DFT results

[LDA] β-gallium(III) oxide (C2/m), (100) facet, film 11.8 angstroms in thickness: mean distance to the nearest neighbour = 1.851 Å, distance between the film's outermost nuclei = 9.939 Å, shortest distance between two atoms = 1.817 Å
[GGA-PBE] zinc-blende aluminum arsenide: lattice constant a = 5.732 Å, density = 3.593 g/cm³, mean distance to the nearest neighbour = 2.482 Å, shortest distance between two atoms = 2.482 Å; vs lab value: a = 5.661 Å (zincblende, 298 K), density 3.7 g/cm³ (zincblende, 298 K)
[GGA-PBE] iron(III) antimonate (FeSbO₄) (I4₁md), (110) facet, film 7.1 angstroms in thickness: surface energy = 0.75 J/m2
[GGA-PBE] rubidium scandium oxide RbScO₂ (P6₃/mmc), (112̄0) facet, film 6.6 angstroms in thickness: electron affinity = 1.00 eV
[optB88-vdW] HfSSe (P2₁/m), 2D sheet, layer number N = 1: calculated band gap = 0.92 eV
[GGA-PBE] zirconium titanate (ZrTiO₄) (P2/c), (001) facet, film 10.3 angstroms in thickness: ionization energy = 6.18 eV
[AM05] Co₃Ni₄Cu₃ intermetallic (P3m1): density of states within about 0.4 eV of the Fermi level = 0.972 states/eV per atom, spin polarisation near the Fermi level = -50.02 %, largest spin moment on one atom = 1.709 μB
[GGA-PBEsol] Al₃In intermetallic (I4/mmm): density of states within about 0.4 eV of the Fermi level = 0.463 states/eV per atom
[PET-MAD-S 1.6 (machine-learned potential)] Ge₂SeTe, 2D sheet (remark: doubtful: it relaxed to a cell whose proportions differ from the given one's by over 8%): energy of formation = -0.04 eV/atom
[r²SCAN] L12 Ni₃Pt (Pm3̄m), neutral Bᵢ defect, 32-atom simulation cell, Ni-rich chemical potentials (remark: doubtful: it includes the strain energy of another functional's geometry): defect formation energy = -0.13 eV
[PBE+U+D3(BJ)] Zn4Te3S (P-43m): volume = 26.0 Å³/atom
[SevenNet-l3i5 (machine-learned potential)] MgN₄Si₂Zn (Pc), neutral V_Si defect (site 2 of 2), 32-site supercell, all Δμ = 0 relative to the elemental phases: defect formation energy = 11.29 eV
[LDA] PtNiSi2 (Pmc21), (010) surface, 5.9 Å film: surface energy = 2.59 J/m2
[PET-OMat-S (machine-learned potential)] TbAl₄ intermetallic (Imma), neutral V_Al defect (6-fold site), 30-atom simulation cell, Al-rich chemical potentials: defect formation energy = 1.19 eV
[r²SCAN] CMoN₂Ta₂ (Amm2), (010) facet, film 18.2 angstroms in thickness: density of states within about 0.2 eV of the Fermi level = 0.318 states/eV per atom
[rev-vdW-DF2] PtCu2 (I4/mmm), (100) surface, 6.9 Å film: work function = 4.91 eV
[PBE+D3(BJ)-ATM] In₂SSe (P3̄m1): mean electron mass = 0.10 m_e
[B3LYP] cubic perovskite STO, In_Ti defect, 25% In-doped (remark: doubtful): net spin moment of the cell = 0.993 μB
[GGA-PBEsol] CoPt₂Ni intermetallic (Cmmm): energy of formation = -0.08 eV/atom
[GGA-PBEsol] FePtNi₂ intermetallic (Pmmm), (110) facet, film 8.4 angstroms in thickness: work function = 5.24 eV
[SevenNet-0 (machine-learned potential)] 2H-GaCuO2 (P63/mmc): volume = 11.3 Å³/atom; vs lab value: GaCuO2 (R-3m): volume 11.32 Å³/atom (diffraction)
[r²SCAN] CaO₆SnSrTi (Pmmm): energy of formation = -2.93 eV/atom
[r²SCAN] wurtzite indium(III) arsenide, (112̄0) facet, film 4.3 angstroms in thickness: mean distance to the nearest neighbour = 2.587 Å, distance between the film's outermost nuclei = 2.660 Å, shortest distance between two atoms = 2.587 Å
[GGA-PBE] tungsten molybdenum telluride WMoTe₄ (Pmn2₁), 2D sheet, 2L: density of states within about 0.2 eV of the Fermi level = 0.237 states/eV per atom